At the HISS level, CO2-III in Cmce shows a calculated electronic band gap of 9.33 eV.
At the WC level, Ga₂AsBi in #122 shows a ΔHf of -0.12 eV atom⁻¹.
According to DFT-PBEsol, SnSi₆C₂Ge₅ in #160 (external pressure of 1.5 GPa) has an average DOS within approximately ±0.4 eV of the Fermi level of 0.093 states/eV per atom.
At the DFT-HSE06 level, NiIn in Cmmm (at 9 GPa) shows a calculated electronic band gap of 0.00 eV.
At the DFT (LDA) level, Cu₂SrO₂ in #141 (+2.25% axial strain along [110] at fixed cross-section) shows a hole effective mass mh* harmonically averaged over directions of 0.793 m_0.
At the GW (G0W0@HSE06) level, C6H14N4O4S2 in P-1 shows a calculated direct gap Eg,dir of 6.154 eV.
According to DFT-HSE06, thortveitite (Sc₂Si₂O₇) (external pressure of 10 GPa) has a calculated direct gap Eg,dir of 6.883 eV and a median optical excitation energy of 12.32 eV.
At the DFT-PBEsol level, ReGe in #198 shows a ρ_calc of 14.74 g/cm3, a mean nearest-neighbour (NN) spacing of 2.452 Å, a lattice parameter a of 4.886 Å and an average distance from the Re site to its 13 nearest neighbors of 2.795 Å.
At the rVV10 level, MnSn₂Se₃S₃ in #8 shows an incompressibility of 35 GPa.
At the LDA+U level, Ti₃SbO₂ in #164 (external pressure of 3 GPa) shows an average DOS within approximately ±0.2 eV of the Fermi level of 0.796 states/eV per atom.
According to HSE06+D3(BJ), C20H28Br2O4 in P21/c (remark: doubtful: the cell isn't fully relaxed) has a calculated electronic band gap of 5.02 eV.
According to DFT-HSE06, Ir₄FeLa₂Ge₃ in #115 (remark: not the ground state) has a magnetization M of 0.29 Bohr magnetons per atom.
At the DFT-PBEsol level, Pb₄SSe₂Te in #115 shows an effective mass of electrons of 0.54 m_0.
At the DFT-r2SCAN level, FeAcKH₆ in #156 shows a ΔHf of -0.37 eV atom⁻¹.
At the rVV10 level, C4H8N10O8 in P-1 shows a calculated electronic band gap of 2.48 eV.
According to PET-OMat-S (machine-learned potential), NiGd₂PbO₅ in #71 has an atomic volume of 14.1 Å³/atom.
According to DFT-PBEsol, Zr₃Hf₃GeSi₂ in #189 (cell parameters taken from Hf₃Ti₃GeSi₂) has an incompressibility of 211 GPa.
According to DFT-PBEsol, SrCaMg2Cu4 in P4/mmm (+2% uniaxial strain along [100]) has an average DOS within approximately ±0.4 eV of the Fermi level of 0.431 states/eV per atom, an energy difference ΔE with respect to the unstrained lattice of 0.769 meV per atom and a uniaxial tensile stress (negative in compression) of 0.756 GPa.
At the MGGAC level, Bi₂CoZr₃Hf₃ in #189 ((0001) plane strained biaxially by -1%) shows an average DOS within approximately ±0.2 eV of the Fermi level of 0.700 states/eV per atom.
At the DFT-r2SCAN level, Pt₃ScGe in #99 shows an elastic constant C33 of 224.7 GPa, an elastic constant C44 of 25.66 GPa, a Poisson's ratio (Voigt–Reuss–Hill average) of 0.346, an aggregate compressional wave velocity VP of 3.958 km s⁻¹, a polycrystalline shear wave velocity of 1.923 km s⁻¹ and a Debye characteristic temperature from elastic data of 244.8 K.
According to DFT-r2SCAN, MoNb₄Ge₃ in #140 has an atomic volume of 16.3 Å³/atom.
At the DFT-PBEsol level, SnPbSb₂O₈ in #12 shows an atomic volume of 13.8 Å³/atom.
At the vdW-DF-cx level, VW₂S₃Se₃ in #8 shows an average DOS within approximately ±0.2 eV of the Fermi level of 0.401 states/eV per atom.
According to SCAN, Cr₃Nb₂N₅ in #187 has an average DOS within approximately ±0.2 eV of the Fermi level of 0.707 states/eV per atom.
Measurements on unstrained SrGeP2O8 (C2/c) find a volume of 12.17 Å³/atom (293 K, diffraction). According to DFT-PBEsol, yavapaiite-type SrGeP₂O₈ in #12 ((001) plane strained biaxially by -2.4%) has an atomic volume of 11.8 Å³/atom.
Experiment gives unstrained AlAgS2 (I-42d) a band gap of 3.13 eV (single crystal, room-temperature gap). According to DFT-HSE06, chalcopyrite AlAgS₂ ((100) plane strained biaxially by -1%) has a calculated direct gap Eg,dir of 3.209 eV, an energy difference ΔE with respect to the unstrained lattice of 0.510 meV per atom and an average of the two in-plane principal stresses (tension taken as positive) of -0.724 GPa.
Experimentally, WP (Pnma) has a = 5.717, b = 3.238, c = 6.219 Å (diffraction, on the paper's own axes) and a density of 12.3 g/cm³ (MnP-type). At the DFT-r2SCAN level, orthorhombic WP shows a lattice parameter a of 5.736 Å, a b-axis lattice constant of 3.267 Å, a c-axis length of 6.208 Å, a ρ_calc of 12.27 g/cm3, a mean nearest-neighbour (NN) spacing of 2.461 Å and a shortest distance between tungsten and a neighbouring atom of 2.461 Å.
At the sX-LDA level, Al₅AgTi₄ in #123 shows a calculated electronic band gap of 0.00 eV.
At the PET-OMat-S (machine-learned potential) level, Cu₂As₂O₇ in #12 (+1.6% axial strain along [001] at fixed cross-section) shows an energy difference ΔE with respect to the unstrained lattice of 0.878 meV per atom and a uniaxial tensile stress (negative in compression) of 1.338 GPa.
According to MACE-MPA-0 (machine-learned potential), Pt₅Co in #123 has an atomic volume of 15.0 Å³/atom.
According to DFT-PBEsol, IrNbBa₂O₆ in #225 has a Poisson's ratio (Voigt–Reuss–Hill average) of 0.295, an aggregate compressional wave velocity VP of 6.144 km s⁻¹, a polycrystalline shear wave velocity of 3.315 km s⁻¹ and a Debye characteristic temperature from elastic data of 467.0 K.
According to DFT-PBEsol, BiFe₂Sr₂AsN in #8 has a magnetization M of 0.01 Bohr magnetons per atom.